compound, symmetry, case, theory, remark, highest optical phonon frequency at Γ [cm^-1], experiment
ZrPd2Al, Fm-3m, on the lattice of ZrPd2In, HSE12, without LO-TO splitting, 206, -
Li2AlBSe4, I-4, -, r2SCAN+D4, without LO-TO splitting, 560, -
VInSbF6, P3, "+2% biaxial strain in the (0001) plane, other dimensions held", r2SCAN+rVV10, without LO-TO splitting, 463, -
Nb3Co2Cu, P-3m1, +2% uniaxial strain along [11-20], MACE-MPA-0 (machine-learned potential), without LO-TO splitting, 248, -
Sr4GeSeI2, P2/m, on the lattice of Sr4GeTeI2, DFT-PBEsol, without LO-TO splitting, 161, -
HfMoSi2C4, P3m1, -1% biaxial strain in the (0001) plane, DFT-r2SCAN, without LO-TO splitting, 896, -
ScGaAl2N4, P3m1, +1% uniaxial strain along [0001], DFT-PBEsol, without LO-TO splitting, 754, -
CaHg4S3Te2, R3m, -, DFT-PBEsol, without LO-TO splitting, 273, -
Zn-Al compound Zn2Al3, R-3m, -, BLYP, without LO-TO splitting, 230, -
Ba2OTe, P4/nmm, -, DFT-PBEsol, without LO-TO splitting, 380, -
La2CuAgGe2, P-6m2, -, DFT-PBEsol, without LO-TO splitting, 216, -
Ca2CdSbBi, Cmc2_1, -, PET-OMAD-S+D3(BJ) (machine-learned potential), without LO-TO splitting, 245, -
Ga4AlAs3N2, C2, -, DFT-HSE06, without LO-TO splitting, 590, -
Ti-Co compound Ti2Co, I4/mmm, -, DFT-HSE06, without LO-TO splitting, 336, -
calcium cadmium zinc selenide (CaCd2ZnSe4), R3m, at 2 GPa, DFT-PBEsol, without LO-TO splitting, 268, -
hexagonal cadmium(II) telluride, -, -0.75% biaxial strain in the (11-20) plane, DFT-PBEsol, without LO-TO splitting, 148, unstrained CdTe (F-43m): highest zone-centre phonon 141 cm⁻¹ (Raman scattering)